First-principles data

At the r2SCAN0 level, orthorhombic TaCuS<sub>3</sub> [No. 62] (+2% biaxial strain in the (001) plane) shows a theoretical minimum direct band gap of 2.172 eV. As measured, TaCuS3 (Pnma) has an optical gap of 1.0 eV (roughly, at an unstated temperature, by diffuse reflectance, on a powder).

According to HSE06@PBE, tetragonal Pb<sub>2</sub>SSe [No. 123] has a theoretical minimum direct band gap of 0.468 eV. Experiment gives PbS0.5Se0.5 (alloy, Fm-3m) a band gap of 0.33 eV (300 K).

According to r2SCAN, trigonal PbSiC<sub>2</sub> [No. 156] has a theoretical minimum direct band gap of 0.870 eV.

According to LDA, trigonal GaIn<sub>3</sub>Se<sub>2</sub>S<sub>2</sub> [No. 156] (+1.5% biaxial strain in the (0001) plane) (remark: doubtful: the gap is so narrow that the bands may be crossed or inverted) has a theoretical minimum direct band gap of 0.163 eV.

At the HSE06@PBE level, tetragonal NbAlO<sub>4</sub> [No. 113] shows a theoretical minimum direct band gap of 4.990 eV.

At the r2SCAN+D3(BJ) level, tetragonal SiGe<sub>2</sub>N<sub>4</sub> [No. 122] (-1.5% biaxial strain in the (001) plane, other dimensions held) shows a theoretical minimum direct band gap of 3.632 eV.

According to PBE, cubic InAl<sub>3</sub>N<sub>4</sub> [No. 221] has a theoretical minimum direct band gap of 3.283 eV.

At the HSE06@PBE level, orthorhombic SnZrPb<sub>2</sub>O<sub>6</sub> [No. 25] (-1.5% uniaxial strain along [100]) shows a theoretical minimum direct band gap of 3.959 eV.

At the PBE level, rock-salt LiF (+1% biaxial strain in the (001) plane) shows a theoretical minimum direct band gap of 8.793 eV. When unstrained LiF (rock salt, Fm-3m) is measured, the band gap is 13.7 eV (mostly low-temperature values).

According to HSE06@PBE, orthorhombic SnSO<sub>4</sub> [No. 62] (at 9 GPa) has a theoretical minimum direct band gap of 5.045 eV.

At the GLLB-SC level, rhombohedral HfLi<sub>8</sub>O<sub>6</sub> [No. 148] (+3% uniaxial strain along [0001], other dimensions held) shows a theoretical minimum direct band gap of 8.714 eV.

According to HSE06, 1T-HfSe2 [P-3m1] (+1% biaxial strain in the (0001) plane) has a theoretical minimum direct band gap of 2.056 eV. In the lab, unstrained HfSe2 (1T, P-3m1) shows a smallest direct gap of 2.02 eV (reflectivity).